## CoRu3WSi5 [P4mm]
r²SCAN results
electronic density of states near the Fermi level (within about 0.4 eV): 0.441 states/eV per atom

## RuYPO [P4/nmm]
PBEsol results
electronic density of states near the Fermi level (within about 0.4 eV): 0.289 states/eV per atom

## InZr4C2S [P-6m2], neutral Zr vacancy (V_Zr) (site 1 of 2), 32-atom simulation cell
MGGAC results
electronic density of states near the Fermi level (within about 0.4 eV): 0.301 states/eV per atom

## Au2Nb3 [I4/mmm], substitutional Bi impurity at the Nb site (Bi_Nb) (next to 5 Au and 9 Nb), 1 of 15 replaced
PBEsol results
electronic density of states near the Fermi level (within about 0.4 eV): 0.671 states/eV per atom

## Ni2HfSi2 [I4/mmm], substitutional Au impurity at the Hf site (Au_Hf), 1 of 5 replaced
HSE12 results
electronic density of states near the Fermi level (within about 0.4 eV): 0.286 states/eV per atom

## AlIrLu [P-62m]
PBEsol results
electronic density of states near the Fermi level (within about 0.4 eV): 0.594 states/eV per atom

## InAgAu2Y3Mg2 [Cm]
r2SCAN+SOC results
electronic density of states near the Fermi level (within about 0.4 eV): 0.606 states/eV per atom

## BaTa5O8 [P4/m], neutral Ta vacancy (4-fold site), 28-atom cell
r²SCAN results
electronic density of states near the Fermi level (within about 0.4 eV): 0.221 states/eV per atom

## PtTiSe3Te [P3m1], substitutional In impurity at the Pt site (In_Pt), 1 of 4 replaced
rVV10 results
electronic density of states near the Fermi level (within about 0.4 eV): 0.573 states/eV per atom

## MoTaS3Te [P2/m], substitutional Sb impurity at the Mo site (Sb_Mo), 1 of 4 replaced
HSE06+D3(BJ) results
remark: doubtful: the cells may differ in a second way, such as a distortion that only some of them made, so their differences needn't come from the stated change
electronic density of states near the Fermi level (within about 0.4 eV): 0.272 states/eV per atom

## Au5MnY3 [R-3], substitutional Ga impurity at the Au site (Ga_Au) (8-fold site), 1 of 20 replaced
optPBE-vdW results
electronic density of states near the Fermi level (within about 0.4 eV): 0.630 states/eV per atom
spin polarization near the Fermi level: -12.45 %
total magnetization of the cell: 15.5 μ_B
max. atomic spin moment m_s: 3.806 μ_B

## C15 Cr2Nb [Fd-3m], substitutional Au impurity at the Nb site (Au_Nb), 1 of 8 replaced
r2SCAN+rVV10 results
electronic density of states near the Fermi level (within about 0.4 eV): 0.896 states/eV per atom

## calcium nickel nitride (CaNiN) [P42/mmc], substitutional C impurity at the N site (C_N), 1 of 8 replaced
r²SCAN results
electronic density of states near the Fermi level (within about 0.4 eV): 0.441 states/eV per atom

## Pd3Te8 [R-3], neutral antisite Pd on the Te sublattice (Pd_Te) (4-fold site), 33-atom simulation cell
optPBE-vdW results
electronic density of states near the Fermi level (within about 0.4 eV): 0.556 states/eV per atom

## ZrTaSn2S8 [P2/m], neutral Sn interstitial, 24-atom cell
rev-vdW-DF2 results
electronic density of states near the Fermi level (within about 0.4 eV): 0.293 states/eV per atom

## L12 Ni3Fe [Pm-3m]
PBEsol results
electronic density of states near the Fermi level (within about 0.4 eV): 0.869 states/eV per atom
spin polarization near the Fermi level: -59.85 %
max. atomic spin moment m_s: 2.871 μ_B
experiment: ordered moment 2.75 μB (for Fe, neutron diffraction)

## Al5RhMoW [P4/mmm], substitutional Si impurity at the Al site (Si_Al) (next to 6 Al, 2 Mo, 2 Rh and 2 W), 1 of 20 replaced
r2SCAN+SOC results
electronic density of states near the Fermi level (within about 0.4 eV): 0.594 states/eV per atom

## WCo4Al [P-3m1]
r²SCAN results
electronic density of states near the Fermi level (within about 0.4 eV): 0.940 states/eV per atom
spin polarization near the Fermi level: -40.49 %
max. atomic spin moment m_s: 1.856 μ_B

## Pd12Sc3Sb [P4/mmm], neutral Sc vacancy (V_Sc) (site 2 of 2), 32-atom simulation cell
vdW-DF3-opt2 results
electronic density of states near the Fermi level (within about 0.4 eV): 0.703 states/eV per atom

## GaInNAs [Cm], neutral O in an interstitial position (O_i), 32-atom simulation cell
WC results
electronic density of states near the Fermi level (within about 0.4 eV): 0.125 states/eV per atom

## Pd2CuSn [Pmmm]
LDA results
electronic density of states near the Fermi level (within about 0.4 eV): 0.445 states/eV per atom

## MoZrTi2C4 [R3m], substitutional Sc impurity at the Zr site (Sc_Zr), 1 of 4 replaced
HSE06 results
electronic density of states near the Fermi level (within about 0.4 eV): 0.171 states/eV per atom

## Ba8Bi5Te [I-4], neutral C interstitial, 28-atom cell
HISS results
remark: doubtful: the average over energy may be far from the value at the Fermi level itself, and can even change the other way
electronic density of states near the Fermi level (within about 0.4 eV): 0.226 states/eV per atom

## Ni3Rh3Nb2 [Pmmm]
MGGAC results
electronic density of states near the Fermi level (within about 0.4 eV): 0.597 states/eV per atom